Computed values

According to WC, K2AuAlI6 (#123) (at 6 GPa) has a volume per atom of 32 Å^3/atom. At the DFT-PBE level, Hf3NbN4 (C2/m) (+1.2% biaxial strain in the (010) plane) shows a volume per atom of 12 Å^3/atom. At the RPBE+D3 level, Li2AuAgSn2 (#187) (+1% biaxial strain in the (0001) plane) shows a volume per atom of 20 Å^3/atom. According to DFT-PBEsol, SrLaGaO4 (strontium lanthanum gallate) (#107) has a volume per atom of 13 Å^3/atom. Experimentally, SbNbO4 (Pna21) has a volume of 13.47 Å³/atom (diffraction). At the DFT-PBEsol level, SbNbO4 (#65) shows a volume per atom of 13 Å^3/atom. At the PBE+D3(BJ) level, GeScSbSe4 (#160) shows a volume per atom of 24 Å^3/atom. According to DFT-PBE, Si2GeC (#115) (+1.6% uniaxial strain along [110]) has a volume per atom of 15 Å^3/atom. According to EAM (force field), Al2Co (P4/mmm) (remark: doubtful: the cell's symmetry or starting geometry may have kept it from a lower structure) has a volume per atom of 17 Å^3/atom. According to PET-OMat-S (machine-learned potential), YAlN2 (#164) has a volume per atom of 12 Å^3/atom. When CsCl (Pm-3m) is measured, the volume is 35.04 Å³/atom (diffraction). According to DFT-PBEsol, α-caesium chloride (#221) has a volume per atom of 34 Å^3/atom. According to DFT-PBEsol, Ru2NiSi6 (#139) has a volume per atom of 14 Å^3/atom. At the DFT (LDA) level, ordered Sn0.25Si0.75O2 (#5) (-0.5% uniaxial strain along [001]) shows a volume per atom of 14 Å^3/atom. Experimentally, unstrained CuTi2S4 (Fd-3m) has a volume of 17.89 Å³/atom (293 K, diffraction). At the GFN1-xTB (tight binding) level, thiospinel CuTi2S4 (#227) (+2% biaxial strain in the (001) plane) shows a volume per atom of 18 Å^3/atom. In experiments on Cu2Se (F-43m), the volume is 16.60 Å³/atom (diffraction). At the DFT-PBEsol level, Cu2Se (cuprous selenide) (#224) shows a volume per atom of 23 Å^3/atom. According to DFT-PBE, Sc2InGaN4 (#156) (P3m1 order with 30% unlike pairs) has a volume per atom of 14 Å^3/atom. According to RPBE, Co3InN (#221) (+2% uniaxial strain along [111]) has a volume per atom of 12 Å^3/atom. According to DFT-PBEsol, Ba3Ru2O7 (#139) (-2% uniaxial strain along [001]) has a volume per atom of 14 Å^3/atom. According to PET-OMAD-S (machine-learned potential), Ga2Al2P3As (Pm) (+3.6% biaxial strain in the (100) plane) has a volume per atom of 22 Å^3/atom. According to DFT (LDA), MgCdZn2O4 (#156) (P3m1 order with 40% unlike pairs) has a volume per atom of 13 Å^3/atom. At the DFT-PBE level, KLiNb2O6 (#160) (+1.6% biaxial strain in the (0001) plane) shows a volume per atom of 18 Å^3/atom. Experimentally, unstrained LiTi2O4 (Fd-3m) has a volume of 10.55 Å³/atom (diffraction). According to GFN1-xTB (tight binding), spinel LiTi2O4 (+4.5% biaxial strain in the (001) plane) has a volume per atom of 8 Å^3/atom. According to DFT-PBEsol, GaBSb2 (#160) has a volume per atom of 23 Å^3/atom. According to DFT-PBE, La4CoIn (F-43m) has a volume per atom of 30 Å^3/atom. At the DFT-PBE level, Zr6CN3 (R3) (+2.25% uniaxial strain along [0001]) shows a volume per atom of 15 Å^3/atom. At the DFT-PBE level, LaYAl2O6 (#121) shows a volume per atom of 11 Å^3/atom. In the lab, Sn (Fd-3m) shows a volume of 34.19 Å³/atom (diffraction). According to PET-OMat-S (machine-learned potential), alpha-elemental tin (#227) has a volume per atom of 37 Å^3/atom. At the DFT-PBEsol level, NbSi4C3Ge2 (#156) (at 12 GPa) shows a volume per atom of 13 Å^3/atom. According to SevenNet-0 (machine-learned potential), CePbAl2O6 (#155) has a volume per atom of 11 Å^3/atom. At the DFT (LDA) level, Ga2SbBr (#187) shows a volume per atom of 28 Å^3/atom. When GeS (Pnma) at ambient pressure is measured, the volume is 20.48 Å³/atom (diffraction). According to DFT-r2SCAN, rocksalt germanium(II) sulfide (at 2 GPa) has a volume per atom of 19 Å^3/atom. As measured, Pd (Fm-3m) has a volume of 14.75 Å³/atom (diffraction). At the WC level, Pd (Fm-3m) shows a volume per atom of 15 Å^3/atom. Experiment gives ScBO3 (R-3c) at ambient pressure a volume of 9.93 Å³/atom (diffraction). At the PET-OMat-S (machine-learned potential) level, calcite-type ScBO3 (R-3c) (at 6 GPa) shows a volume per atom of 10 Å^3/atom.